Simulation summary

orthorhombic stannous sulfide (Pnma), -2.4% biaxial strain in the (010) plane by r²SCAN → lowest q = 0 optical phonon frequency ν_opt (minus sign if imaginary) 43.92 cm^-1, lattice thermal conductivity at 300 K, averaged over x, y and z 2.583 W/(m·K), directionally averaged lattice thermal conductivity at 300 K without isotope scattering 2.644 W/(m·K); vs expt.: unstrained SnS (Pnma): thermal conductivity = 1.918 W/(m K) (polycrystal, 99% dense, 323 K, total conductivity from thermal diffusivity)
cubic lithium gallium carbide LiGaC (F-43m) by PET-OMat-S (machine-learned potential) → shear modulus (VRH average) 115.1 GPa, E_VRH 260.1 GPa, elastic stiffness constant C11 317.8 GPa, elastic stiffness constant C12 17.03 GPa, elastic stiffness constant C44 96.13 GPa, Poisson's ratio (Hill) 0.130
Ca4N4SeS (C2) by PET-MAD-S 1.6 (machine-learned potential) → shear modulus (VRH average) 30.62 GPa, E_VRH 77.28 GPa, highest zone-center phonon frequency of the computed cell 1610 cm^-1, excess enthalpy over a mechanical mixture of C2/c Ca2N2S and C2/c Ca2N2Se 1.999 meV/atom, Poisson's ratio (Hill) 0.262, vL (polycrystal) 5.633 km s⁻¹
tetragonal copper zinc zirconium selenide Cu2ZnZrSe4 (I-42m), +1.5% shear strain between [001] and [100] by GGA-PBEsol (remark: without LO-TO splitting) → highest Γ-point phonon frequency 262 cm^-1
rhombohedral intermetallic VNb4 (R-3m), on the lattice of VMo4 by r2SCAN-L → density of states within about 0.2 eV of the Fermi energy 1.456 states/eV per atom
trigonal strontium ruthenium oxide SrRu2O6 (P-31m), -1.5% biaxial strain in the (0001) plane by r²SCAN → (0001) out-of-plane strain 2.304 %
cubic intermetallic Ta3Ir (Pm-3n) by BEEF-vdW (remark: without LO-TO splitting) → highest Γ-point phonon frequency 272 cm^-1
AlB2-type zirconium boride, +0.5% biaxial strain in the (10-10) plane by LDA → cell volume per atom 10.0 Å³/atom; vs expt.: unstrained ZrB2 (P6/mmm): volume = 10.18 Å³/atom (diffraction)
triclinic zirconium gold fluoride ZrAuF6 (P-1) by HSE06+D3(BJ) → lowest q = 0 optical phonon frequency ν_opt (minus sign if imaginary) 40.82 cm^-1
monoclinic ZrNbCN (P21/m) by optB88-vdW (remark: doubtful: it includes the strain energy of another functional's geometry) → formation enthalpy -1.38 eV per atom
tetragonal indium gallium aluminum arsenide In2Ga2AlAs5 (I-4m2) by r²SCAN → lowest q = 0 optical phonon frequency ν_opt (minus sign if imaginary) 49.45 cm^-1
chalcopyrite CuTlTe2, -1.5% biaxial strain in the (001) plane, other dimensions held by r2SCAN+SOC → density of states within about 0.2 eV of the Fermi energy 0.073 states/eV per atom, energy difference ΔE with respect to the unstrained lattice 4.480 meV/atom, mean in-plane stress σ∥ (positive = tensile) -1.552 GPa